Calculations on RuAl₂ (I4/mmm, #139) with PET-OMAD-S (machine-learned potential) yield an elastic constant C44 of 146.8 GPa, a Poisson's ratio (Voigt–Reuss–Hill average) of 0.231, a polycrystalline longitudinal elastic wave velocity v_l of 7.039 km/s, an aggregate shear-wave velocity V_S of 4.163 km/s and an elastic Debye temperature θ_D of 574.3 K. As measured, RuAl2 (orthorhombic TiSi2 type, Fddd) has a Debye temperature of 520 K (ceramic, from elastic constants, ultrasonic pulse echo).
Calculations on ScAlO3 (R3c) with PET-OMAD-S (machine-learned potential) yield an elastic constant C44 of 101.9 GPa, a highest Γ-point phonon frequency of the simulation cell of 692.5 1/cm, a Poisson's ratio (Voigt–Reuss–Hill average) of 0.272, a polycrystalline longitudinal elastic wave velocity v_l of 8.818 km/s, an aggregate shear-wave velocity V_S of 4.936 km/s and an elastic Debye temperature θ_D of 765.7 K. In the lab, ScAlO3 (Pnma) shows a transverse speed of sound of 4.86 km/s (polycrystal, bulk density 4.15 g/cm3). In the lab, ScAlO3 (perovskite, Pnma) shows a longitudinal speed of sound of 10.08 km/s (isotropic aggregate value).
Calculations on Ta₂NbGa₂ (P4/mbm, #127) with PET-OMAD-S (machine-learned potential) yield an elastic constant C44 of 125.3 GPa, a Poisson's ratio (Voigt–Reuss–Hill average) of 0.261, a polycrystalline longitudinal elastic wave velocity v_l of 5.083 km/s, an aggregate shear-wave velocity V_S of 2.890 km/s and an elastic Debye temperature θ_D of 377.5 K.
Calculations on Cu₂HgPbS₄ (I4̄2m, #121) with PET-MAD-S 1.6 (machine-learned potential) yield an elastic constant C44 of 28.74 GPa, a Poisson's ratio (Voigt–Reuss–Hill average) of 0.356, a polycrystalline longitudinal elastic wave velocity v_l of 3.863 km/s, an aggregate shear-wave velocity V_S of 1.828 km/s and an elastic Debye temperature θ_D of 217.9 K.
Calculations on Li4Co (I4/m) with DFT-PBEsol yield an elastic constant C44 of 12.82 GPa and a largest local magnetic moment (spin contribution) of 1.422 Bohr magnetons.
With PET-MAD-S 1.6 (machine-learned potential), we obtain for Na5F4Br (I4/m) an elastic constant C44 of 13.05 GPa, a highest Γ-point phonon frequency of the simulation cell of 365.1 1/cm, a Poisson's ratio (Voigt–Reuss–Hill average) of 0.273, a polycrystalline longitudinal elastic wave velocity v_l of 4.699 km/s, an aggregate shear-wave velocity V_S of 2.626 km/s and an elastic Debye temperature θ_D of 350.9 K.
With MACE-MPA-0 (machine-learned potential), we obtain for Cu₂TlGaS₄ (I4̄, #82) an elastic constant C44 of 33.31 GPa, a Poisson's ratio (Voigt–Reuss–Hill average) of 0.331, a polycrystalline longitudinal elastic wave velocity v_l of 4.216 km/s, an aggregate shear-wave velocity V_S of 2.118 km/s and an elastic Debye temperature θ_D of 256.6 K.
With PET-OMat-S (machine-learned potential), we obtain for NbWIr6 (P-6m2) an elastic constant C44 of 153.8 GPa, a Poisson's ratio (Voigt–Reuss–Hill average) of 0.256, a polycrystalline longitudinal elastic wave velocity v_l of 5.289 km/s, an aggregate shear-wave velocity V_S of 3.030 km/s and an elastic Debye temperature θ_D of 407.0 K.
Calculations on MgIn₂S₄ (I4̄2m, #121) with PET-OMat-S+D3(BJ) (machine-learned potential) yield an elastic constant C44 of 23.77 GPa and a Poisson's ratio (Voigt–Reuss–Hill average) of 0.286.
Calculations on LaNiGe (P4/nmm, #129) with PET-OMat-S (machine-learned potential) yield an elastic constant C44 of 19.03 GPa, a Poisson's ratio (Voigt–Reuss–Hill average) of 0.315, a polycrystalline longitudinal elastic wave velocity v_l of 3.821 km/s, an aggregate shear-wave velocity V_S of 1.986 km/s and an elastic Debye temperature θ_D of 239.9 K.
Calculations on V2Si (I4/mcm) with SevenNet-l3i5 (machine-learned potential) yield an elastic constant C44 of 89.06 GPa, a Poisson's ratio (Voigt–Reuss–Hill average) of 0.326, a polycrystalline longitudinal elastic wave velocity v_l of 7.457 km/s, an aggregate shear-wave velocity V_S of 3.790 km/s and an elastic Debye temperature θ_D of 534.9 K.
Calculations on Sr₂AlO₄ (I4/mmm, #139) with HSE12s yield an elastic constant C44 of 60.01 GPa, a Poisson's ratio (Voigt–Reuss–Hill average) of 0.276, a polycrystalline longitudinal elastic wave velocity v_l of 6.543 km/s, an aggregate shear-wave velocity V_S of 3.638 km/s and an elastic Debye temperature θ_D of 517.4 K.